Simulation summary

## tetragonal Ag₅Hg₄ (I4/mmm), with the lattice vectors of Au₄Ag₅
r²SCAN results
mean distance to the nearest neighbour: 2.844 Å
mean distance from the Hg site to its 12 nearest neighbours: 2.936 Å

## rhombohedral Cu₂PdSn₄ (R-3m)
PET-OMat-S (machine-learned potential) results
shear modulus (Hill average): 22.72 GPa
Young's modulus (Hill average): 62.19 GPa
elastic constant C11: 104.5 GPa
elastic constant C12: 75.13 GPa
elastic constant C13: 56.82 GPa
elastic constant C33: 124.2 GPa

## tetragonal AlMn (P4/mmm), +3% [110] uniaxial strain
PBEsol+SOC results
density of states within about 0.2 eV of the Fermi level: 0.565 states/eV per atom
largest spin moment on one atom: 2.248 μB
largest orbital moment on one atom, in size: 0.032 μB
measured: unstrained AlMn (τ, P4/mmm): ordered moment 1.94 μB (for Mn)

## tetragonal CoNi₅PdPt (P4/mmm)
PBEsol results
density of states within about 0.2 eV of the Fermi level: 1.411 states/eV per atom
spin polarisation near the Fermi level: -69.43 %
largest spin moment on one atom: 1.860 μB

## monoclinic HgLi₂S₃SeSi (Cm)
evGW0@r2SCAN results
computed smallest direct gap: 3.480 eV

## In2SeS (P2/m)
HSE06 results
computed band gap: 1.17 eV

## tetragonal Ga₂Ru₂Sr (I4/mmm)
TM results
density of states within about 0.2 eV of the Fermi level: 1.016 states/eV per atom

## monoclinic AgGaY (C2/m)
HSE06 results
density of states within about 0.2 eV of the Fermi level: 0.392 states/eV per atom

## monoclinic C₆H₁₈Si₂Te (C2/c)
rVV10 results
mean electron mass: 0.50 electron masses

## icosahedral boron arsenide (AsB₆), [0001]–[11-20] shear strain: +1.5%
HSE06@PBE results
computed band gap: 3.32 eV
measured: unstrained AsB6 (R-3m): band gap 3.47 eV (0 K, photoluminescence at 8-294 K)

## tetragonal AgCdHgS₄Si (I-4)
r²SCAN results
energy of formation: -0.40 eV per atom

## Sc7Ge2Te2 (Imm2), +1.5% uniaxial strain along [001], other dimensions held
PBEsol results
computed band gap: 0.00 eV

## double perovskite La₂LiO₆Ru, +2% [100] uniaxial strain
PBEsol results
remark: doubtful: the gap is so narrow that the bands may be inverted
hole mass (harmonic mean over directions): 2.206 m_e

## tetragonal CdCo₄Pt₅ (P4/mmm)
PBEsol results
volume: 13.6 Å³ per atom

## IrNiCuAl (P4mm)
PBEsol results
density of states within about 0.2 eV of the Fermi level: 0.687 states/eV per atom
mean Fermi velocity: 3.104 10⁵ m/s

## triclinic F₆FeGe₂ (P-1)
r²SCAN results
largest spin moment on one atom: 3.712 μB